r²SCAN run on Pd2Ni3Ir3Si8 (palladium nickel iridium silicide) (Cm, #8) finished: volume = 13.6 Å³ per atom
r²SCAN run on Zr5GaSn3 intermetallic (P63/mcm, #193) finished: volume = 21.4 Å³ per atom [experiment: volume 21.21 Å³/atom (diffraction)]
PBEsol run on KLaTi2O6 (I-42m) finished: volume = 11.7 Å³ per atom
PBE run on Al2NP (R3m, #160) finished: volume = 15.4 Å³ per atom